Simulation summary

compound	space group	system	expt.	theory	remark	result
Cu2ZnSnSe3Te	Cm	+2.4% biaxial strain in the (001) plane, other dimensions held	-	HSEsol+SOC	doubtful	theoretical bandgap 0.22 eV
Mg2ZnCdTe4	Pm	-2.4% biaxial strain in the (001) plane	-	PBEsol	-	E_strained − E_unstrained 7.051 meV atom⁻¹; mean biaxial stress (tension positive) -1.465 GPa
NbPt	No. 38	ε_[001] = -0.5%, uniaxial	-	r2SCAN	-	maximum first-shell bond length around niobium 3.046 Å
VTaCSe2	No. 156	+1.5% biaxial strain in (11-20), no Poisson relaxation	-	HSE06+D3(BJ)	-	lowest zone-center optical phonon frequency (negative if imaginary) 112.9 cm-1
RbCrF6	No. 148	-	-	HSE03	doubtful	maximum site-projected spin moment 0.900 μ_B
InNbO4	I-4m2	-	InNbO4 (P2/c): volume 11.96 Å³/atom (diffraction)	MACE-MPA-0+D3(BJ) (machine-learned potential)	-	volume 14.4 Å^3/atom
B6P2AsSb3	P3m1	-0.8% biaxial strain in the (10-10) plane	-	PBEsol	-	lowest zone-center optical phonon frequency (negative if imaginary) 62.86 cm-1
HfTi3Ga2N2	No. 156	-	-	PBEsol	-	enthalpy of formation -1.29 eV/atom
WGe3O8	No. 71	-	-	PBEsol	-	D_calc 7.240 g/cm³; ⟨d_NN⟩ 1.925 Å; unit cell dimension a 6.055 Å; lattice constant b 6.298 Å; unit-cell parameter c 6.373 Å; mean Ge–neighbor distance (6 nearest neighbors) 1.939 Å
Ca2AgIn	No. 123	-	-	r2SCAN+SOC	-	enthalpy of formation -0.42 eV/atom
BaTl2Te4	Cccm	-	-	PET-OMAD-S (machine-learned potential)	-	volume 37.1 Å^3/atom
In2PdNi	No. 123	-	-	r2SCAN	-	electronic density of states near the Fermi level (within about 0.2 eV) 0.395 states/eV per atom; average Fermi velocity 8.367 10⁵ m/s
Pr2CuNi3B4	No. 21	-	-	PET-OMat-S (machine-learned potential)	-	volume 13.2 Å^3/atom
Cs2PdCuCl6	No. 139	-	-	PBEsol	-	electronic density of states near the Fermi level (within about 0.4 eV) 0.218 states/eV per atom
GaGeP	No. 156	-	-	r2SCAN	-	volume 21.1 Å^3/atom
YAgAs	No. 194	constrained to the YPdAs lattice	-	PBEsol	-	phonon contribution to the basal-plane electrical resistivity at room temperature 61.93 μΩ cm; phonon resistivity ρ_ph parallel to c at room temperature 39.36 μΩ cm; electron-phonon coupling parameter 0.645; electron mean free path at room temperature 3.061 nm
Sb2S2Te	No. 160	-	-	r2SCAN+SOC	-	harmonic mean of the directional hole effective masses 0.304 mₑ
Pb3Zn2Te5	No. 119	-	-	r2SCAN+rVV10	-	volume 38.0 Å^3/atom
PdAg	No. 227	-	-	r2SCAN	-	D_calc 11.16 g/cm³; ⟨d_NN⟩ 2.825 Å; unit cell dimension a 7.990 Å; shortest Pd–X distance (X any atom) 2.825 Å
K2NaSc3Se6	No. 8	-	-	PBEsol	-	volume 24.6 Å^3/atom
AgZn2AlTe4	No. 121	P = 1.5 GPa	-	LDA	without LO-TO splitting	highest phonon wavenumber at q = 0 (without LO–TO splitting) 327 cm-1
magnesium cyanamide (MgCN2)	No. 166	-	a = 3.273, c = 14.128 Å (powder X-ray diffraction)	r2SCAN	-	unit cell dimension a 3.255 Å; unit-cell parameter c 14.13 Å; D_calc 2.472 g/cm³; ⟨d_NN⟩ 1.467 Å; mean Mg–neighbor distance (6 nearest neighbors) 2.192 Å
ZrWIr6	P-6m2	-	-	PBEsol	-	second-order elastic constant C33 677.9 GPa; second-order elastic constant C44 173.9 GPa; Poisson's ratio (Voigt–Reuss–Hill average) 0.257; v_L (polycrystal) 5.468 km s⁻¹; polycrystalline shear wave velocity 3.128 km s⁻¹; Debye temperature from elastic constants 422.0 K
LiCuInAlTe4	No. 82	-	-	vdW-DF3-opt2	-	theoretical min. direct gap 1.108 eV